Calculated properties

We ran DFT (r2SCAN) on hexagonal CoTe in P6_3/mmc and found that its lattice constant a is 3.865 angstrom, its unit-cell edge length c is 5.328 angstrom, its crystallographic density Dx is 8.989 g/cm3, its mean nearest-neighbour distance is 2.599 angstrom and its mean bond length at the Co site for 8-fold coordination is 2.615 angstrom. When it is measured, a = 3.886, c = 5.36 Å (NiAs type) and the density is 8.77 g/cm³ (B8). When hexagonal LaPdSi in P6_3/mmc is calculated with DFT (r2SCAN), the lattice constant a is 4.239 angstrom, the unit-cell edge length c is 8.692 angstrom, the crystallographic density Dx is 6.713 g/cm3 and the mean nearest-neighbour distance is 2.723 angstrom. We ran DFT (r2SCAN) on monoclinic ordered Ga0.5Al0.5BN2 in Cm (-2.4% (100) biaxial strain) and found that its lattice constant a is 10.51 angstrom, its lattice parameter b is 2.774 angstrom, its unit-cell edge length c is 4.887 angstrom, its crystallographic density Dx is 4.521 g/cm3, its mean nearest-neighbour distance is 1.646 angstrom and its shortest bond length from N to its first coordination sphere is 1.516 angstrom. We ran DFT (r2SCAN) on tetragonal LaOBr in P4/nmm and found that its lattice constant a is 4.141 angstrom, its unit-cell edge length c is 7.653 angstrom, its crystallographic density Dx is 5.941 g/cm3, its mean nearest-neighbour distance is 2.698 angstrom, its shortest bond length from O to its first coordination sphere is 2.394 angstrom and its longest O bond length in the first coordination shell is 2.394 angstrom. In the lab, it shows a = 4.145, c = 7.359 Å (PbFCl type) and a density of 6.11 g/cm³ (PbFCl type, X-ray density from lattice constants, X-ray diffraction). When orthorhombic ordered LiTa0.5Nb0.5O3 in Amm2 (+1% (001) biaxial strain) is calculated with DFT (r2SCAN), the lattice constant a is 5.702 angstrom, the lattice parameter b is 6.627 angstrom, the unit-cell edge length c is 7.446 angstrom, the crystallographic density Dx is 4.529 g/cm3, the mean nearest-neighbour distance is 1.895 angstrom and the shortest bond length from Ta to its first coordination sphere is 1.785 angstrom. We ran DFT (r2SCAN) on monoclinic K2LuInO4 in P2/m and found that its lattice constant a is 5.774 angstrom, its lattice parameter b is 3.343 angstrom, its unit-cell edge length c is 6.466 angstrom, its crystallographic density Dx is 6.030 g/cm3, its mean nearest-neighbour distance is 2.360 angstrom and its lattice angle β of the conventional cell is 107.6 °. We ran DFT (r2SCAN) on tetragonal MnCo2Ga3 in P4/mmm (-2.4% (110) biaxial strain) and found that its lattice constant a is 2.779 angstrom, its unit-cell edge length c is 9.292 angstrom, its crystallographic density Dx is 8.848 g/cm3, its mean nearest-neighbour distance is 2.443 angstrom, its shortest bond length from Mn to its first coordination sphere is 2.584 angstrom and its longest Mn bond length in the first coordination shell is 2.779 angstrom. We ran DFT (r2SCAN) on Hg5SSe4 in R3m and found that its lattice constant a is 4.336 angstrom, its unit-cell edge length c is 53.13 angstrom, its crystallographic density Dx is 7.781 g/cm3 and its mean nearest-neighbour distance is 2.643 angstrom. When β-V2O5 in P2_1/m (+2.4% (001) biaxial strain) is calculated with r2SCAN+D3(BJ), the lattice constant a is 6.418 angstrom, the lattice parameter b is 3.620 angstrom, the unit-cell edge length c is 6.908 angstrom, the crystallographic density Dx is 3.765 g/cm3, the mean nearest-neighbour distance is 1.700 angstrom and the longest O bond length in the first coordination shell is 1.902 angstrom. As measured, V2O5 (beta, monoclinic high-pressure polymorph, P21/m) has a = 7.114 Å (powder, crystal structure data from earlier work, on the paper's own axes). As measured, unstrained V2O5 (Pmmn) has a density of 3.4 g/cm³ (given as relative density). When rhombohedral ordered CdSe0.5Te0.5 in R3m is calculated with DFT (r2SCAN), the lattice constant a is 4.489 angstrom, the unit-cell edge length c is 43.95 angstrom, the crystallographic density Dx is 5.605 g/cm3 and the mean nearest-neighbour distance is 2.717 angstrom. We ran DFT (r2SCAN) on orthorhombic Ta4Pd in Fmmm and found that its lattice constant a is 3.414 angstrom, its lattice parameter b is 4.546 angstrom, its unit-cell edge length c is 22.32 angstrom, its crystallographic density Dx is 15.91 g/cm3 and its mean nearest-neighbour distance is 2.779 angstrom. We ran DFT (r2SCAN) on monoclinic ordered CsK1.5Na0.5H2F in C2 and found that its lattice constant a is 6.534 angstrom, its lattice parameter b is 13.51 angstrom, its unit-cell edge length c is 6.540 angstrom, its crystallographic density Dx is 2.652 g/cm3, its mean nearest-neighbour distance is 2.554 angstrom and its lattice angle β of the conventional cell is 103.5 °.